First-principles data

GeReS3 [P21/c] by vdW-DF-cx -> volumetric mass density 6.26 g/cm³, ΔE vs. competing phases 66 meV atom⁻¹
TlNdTe2 [R-3m] by r²SCAN+rVV10 (remark: 4f levels left out) -> calculated E_gap 0.7 eV
Sc2SeS2 [Fddd] by diffusion Monte Carlo on cohesion (with LDA's fixed nodes, against r²SCAN+rVV10) -> DMC correction to the cohesive energy -0.27 eV/atom
La2CoBi4 [P-4m2], double counting: fixed, kelvin: 600 by PBEsol+DMFT at 600 K with a fixed double counting -> magnetic-ion share of the DMFT DOS at the gap edge where that share is smaller (0 if gapless or if a wide band sets the gap) 0.00 %
TiGaSn [Fddd] by r2SCAN (remark: the magnetic order is undecided) -> highest magnetic moment on any atom 0.60 μB, net magnetization 0.15 T, absolute DOS spin polarization at EF 28 %, energy gain of the FM state over the most stable alternative spin configuration 1 meV per magnetic atom
LaMnHfO5 [P4/nmm] by r²SCAN+U -> ΔEf -3.2 eV/atom
SrCaFe3RuSi4 [P4/nmm] by r2SCAN -> V/N 17 A^3/atom
Ba3YInSb4 [Pna21] by r2SCAN -> volumetric mass density 5.20 g/cm³, ΔE vs. competing phases 70 meV atom⁻¹, cohesive energy (E_coh) 3.65 eV/atom
Co2Sb2O5 [I41/a] by r²SCAN+U+rVV10 -> magnetic moment 0.0 μB/atom
AgMnVSe4 [Imma] by r²SCAN+rVV10 -> volumetric mass density 5.81 g/cm³, ΔE vs. competing phases 15 meV atom⁻¹, cohesive energy (E_coh) 3.87 eV/atom, D(EF) 0.32 per eV per atom
Pr2CoO4 [Cmce], double counting: following, kelvin: 600 by PBEsol+DMFT at 600 K (remark: 4f levels left out) -> magnetic-ion contribution to the states at the poorer edge of that gap 11 %
dibismuth triselenide [R-3c] by r²SCAN+rVV10 -> incompressibility 51 GPa; vs experiment: Bi2Se3 (rhombohedral tetradymite, R-3m): bulk modulus = 53 GPa (300 K, high-pressure powder XRD)
Y2PtO5 [Immm] by r2SCAN -> highest magnetic moment on any atom 0.59 μB, net magnetization 0.00 T, absolute DOS spin polarization at EF 0.00 %, energy gain of the FM state over the most stable alternative spin configuration -22 meV per magnetic atom
Ca3AsN [Pm-3m] by r²SCAN+rVV10 -> V/N 21 A^3/atom; vs experiment: Ca3AsN (Pnma): volume = 21.59 Å³/atom (diffraction)
CsK2As [Fm-3m], (111) surface by r²SCAN+rVV10 -> IP 1.8 eV
Li2BaGe [Pmmn] by r2SCAN -> ΔEf -0.5 eV/atom
BiRuTaO7 [P1], non-spin-polarized by r²SCAN+rVV10 -> volumetric mass density 8.06 g/cm³, cohesive energy (E_coh) 5.52 eV/atom, D(EF) 0.496 per eV per atom
MnCrN2 [P4/mmm] by r2SCAN -> V/N 9 A^3/atom
CuHfVO5 [P-1] by r2SCAN -> volumetric mass density 5.63 g/cm³, ΔE vs. competing phases 28 meV atom⁻¹, cohesive energy (E_coh) 6.25 eV/atom
CsV3TeSe2 [P21/m] by r²SCAN+D4 -> highest magnetic moment on any atom 1.73 μB, net magnetization 0.14 T, absolute DOS spin polarization at EF 2 %
Mn3Fe3Sc4Cr2O18 [P31m] by r²SCAN+U -> highest magnetic moment on any atom 3.84 μB, net magnetization 0.18 T, energy gain of the FM state over the most stable alternative spin configuration -100.8 meV per magnetic atom
NaCaSb [P4/nmm] by r2SCAN -> relative energy of the half-Heusler phase -8 meV atom⁻¹
TiV2O6 [Pnnm] by r²SCAN+U -> highest magnetic moment on any atom 0.81 μB, net magnetization 0.00 T, energy gain of the FM state over the most stable alternative spin configuration -2 meV per magnetic atom
tripotassium phosphide [P63/mmc] by r²SCAN+rVV10 -> V/N 34 A^3/atom
MnGa2Al [C2/m], non-spin-polarized by r2SCAN -> V/N 14 A^3/atom
MgHgS2 [Pna21] by r²SCAN+rVV10 -> magnetic moment 0.0 μB/atom
MnBeSi [P21/m] by r2SCAN -> volumetric mass density 4.77 g/cm³, ΔE vs. competing phases 233 meV atom⁻¹, cohesive energy (E_coh) 3.94 eV/atom
Rh4O3 [R32], non-spin-polarized by r2SCAN -> volumetric mass density 9.34 g/cm³, cohesive energy (E_coh) 4.83 eV/atom, D(EF) 0.537 per eV per atom
CuAuCrO5 [Cmme] by r²SCAN+U -> ΔEf -1.0 eV/atom
Fe2Se3 [R-3c] by a study of an altermagnet's splitting in HSE06 (with r²SCAN's k-mesh correction) (remark: from a coarse k-mesh) -> HSE06-calculated average altermagnetic (AM) splitting of opposite-spin bands 0.132 eV
ScInSe3 [P63mc] by r²SCAN+rVV10 -> magnetic moment 0.0 μB/atom
Mn2NbSi [Fm-3m] by r2SCAN -> magnetic moment 0.2 μB/atom